Calculations on Cu2HgSiSeTe3 (Cm) (+3% biaxial strain in (100), no Poisson relaxation) with r²SCAN yield an energy relative to the unstrained cell of 18.38 meV/atom and a mean in-plane stress, positive in tension of 3.530 GPa.
Calculations on intermetallic AgAl7 (Fm-3m) with r²SCAN yield a lattice constant a of 8.012 Å, a density of 3.832 g/cm³ and a mean distance to the nearest neighbour of 2.833 Å.
Calculations on intermetallic Y3Co7Au2 (R-3m) with r²SCAN yield a density of 9.311 g/cm³, a mean distance to the nearest neighbour of 2.634 Å, a lattice constant a of 5.056 Å, a lattice constant c of 25.93 Å and a mean distance from the Au site to its 12 nearest neighbours of 2.797 Å.
With OFR2, we obtain for Cr2P (dichromium phosphide) (Fm-3m) an energy of formation of -0.09 eV/atom.
With PET-OMat-S (machine-learned potential), we obtain for potassium hafnium chloride (KHf2Cl6) (P-31m) an energy of formation of -1.74 eV/atom.
With r2SCAN+rVV10, we obtain for MnN2Se2 (P-3m1) a density of states within about 0.2 eV of the Fermi level of 0.127 states/eV per atom, a spin polarisation near the Fermi level of 94.99 % and a largest spin moment on one atom of 3.330 μB.
Calculations on strontium copper gold oxide (Sr2CuAuO4) (C2/m) with HSE yield a calculated smallest direct gap of 2.858 eV.
With HSE, we obtain for intermetallic PdMn (P4/mmm) (remark: doubtful: it relaxed to a cell whose proportions differ from the given one's by over 8%) a net moment of 0.00 μB/atom.
Calculations on CsMnBr3 (P63/mmc) with HSE (remark: not the ground state) yield a net moment of 1.00 μB/atom.
With MACE-MPA-0 (machine-learned potential), we obtain for vanadium molybdenum silicide (VMo5Si2) (P-4m2) (remark: without LO-TO splitting) a top optical phonon of 335 cm-1.
Calculations on copper mercury aluminum selenide (CuHg2AlSe4) (Cm) with r²SCAN yield a calculated band gap of 0.00 eV.
Calculations on Co2Cu4AgPt (Pmm2) with GGA-PBEsol yield a volume of 12.4 Å³/atom.
Calculations on GeC (germanium carbide) (P3m1) (under 10 GPa pressure) with HSE06@PBE yield a calculated smallest direct gap of 4.351 eV.
With LDA, we obtain for SrMnSO6 (P312) (remark: doubtful: it includes the strain energy of another functional's geometry) an energy of formation of -2.10 eV/atom.
When ZrH (P42/mmc) is measured, the volume is 13.01 Å³/atom (diffraction). Calculations on gamma-zirconium monohydride (P42/mmc) with LDA yield a volume of 12.4 Å³/atom.
With PET-MAD-S 1.6 (machine-learned potential), we obtain for Sc3IrRhGe (I4/mmm) (remark: doubtful: it relaxed to a cell whose proportions differ from the given one's by over 8%; without LO-TO splitting) a top optical phonon of 295 cm-1.
Calculations on cobalt platinum nickel silicide (CoPtNiSi3) (Pmm2) ((100) in-plane biaxial strain of -0.5%) with r²SCAN yield a longest distance from Ni to its first shell of neighbours of 2.494 Å and a strain normal to the (100) plane of 0.836 %.
Calculations on intermetallic VAg8 (I4/mmm) (FM spin arrangement) with GGA-PBEsol yield a volume of 16.6 Å³/atom.
Calculations on CdPb4Te2Se3 (Cm) with GFN1-xTB (tight binding) yield a lowest optical phonon at the zone centre (negative if imaginary) of -37.10 cm⁻¹.
Calculations on lanthanum yttrium oxide (La2YO2) (I4/mmm) with HSEsol+SOC yield a volume of 28.6 Å³/atom.
Calculations on Ca2Si3O8 (C2/m) with HSE yield a calculated band gap of 6.32 eV.
Calculations on TaNbI6Br2 (C2) (uniaxial strain ∥ [010]: +1.5%) with r2SCAN+D3(BJ) yield a volume of 35.0 Å³/atom.
With rVV10, we obtain for GeSeTe (Immm) (at 4.5 GPa) a volume of 27.6 Å³/atom.
Calculations on La2NiS4 (Fmmm) with HSE (remark: doubtful: the k-points may have missed a band edge, or a crossing of bands) yield a calculated band gap of 1.66 eV.
With PET-OMat-S (machine-learned potential), we obtain for AuSi4As2 (C2/m) a lowest optical phonon at the zone centre (negative if imaginary) of 83.36 cm⁻¹.
With r2SCAN+rVV10, we obtain for Ag2Sb2MnSe6 (C2/m) (constrained to the Ag2Sb2MnS6 lattice) a calculated band gap of 0.00 eV.
With LDA, we obtain for Sc2Pt2Al (Immm) a volume of 17.4 Å³/atom.
Calculations on intermetallic CrNiSn (F-43m) with PET-OMat-S (machine-learned potential) (remark: not the ground state) yield an energy of formation of 0.12 eV/atom.
With HSE, we obtain for rubidium cobalt fluoride (Rb2CoF4) (I4/mmm) (uniaxial strain ∥ [110]: +2%) a net moment of 0.43 μB/atom.
Calculations on intermetallic Fe2Pt5Zn (I4/mmm) (FM spin arrangement) with r2SCAN+rVV10 yield an energy of formation of -0.36 eV/atom.
Calculations on C14H24N2NiO15P4 (C2/c) ((001) in-plane biaxial strain of +2%) with LDA yield a largest spin moment on one atom of 1.533 μB.
Calculations on cesium rubidium palladium carbide (CsRbPdC2) (P3m1) with r²SCAN (remark: doubtful) yield a hole mass (harmonic mean over directions) of 0.627 m_e.